Benchmark for Ba(OH)I·4H2O (P-1)

Volume: measured: 12.17 Å³/atom (203 K, diffraction); 12.29 Å³/atom (diffraction) | calculated: r2SCAN+rVV10 11.93 Å³/atom